DFT results

| Crystal | Symmetry | Case | Functional | Remark | Result | measured |
|---|---|---|---|---|---|---|
| tetragonal AuBa2 | I4/mmm | - | r²SCAN+SOC | - | calculated energy gap 0.0 eV | - |
| monoclinic Al2CuTa3 | Pm | - | r²SCAN | - | atomic volume 16 Å³/atom | - |
| hcp Fe | - | under biaxial strain of +1.5% in the (11-20) plane | GGA-PBEsol | - | atomic volume 10 Å³/atom | unstrained Fe (Im-3m): volume = 11.78 Å³/atom (diffraction) |
| Nb6NiPt | Pm-3 | - | PET-OMat-S (machine-learned potential) | without LO-TO splitting | highest optical phonon frequency at Γ 292 1/cm | - |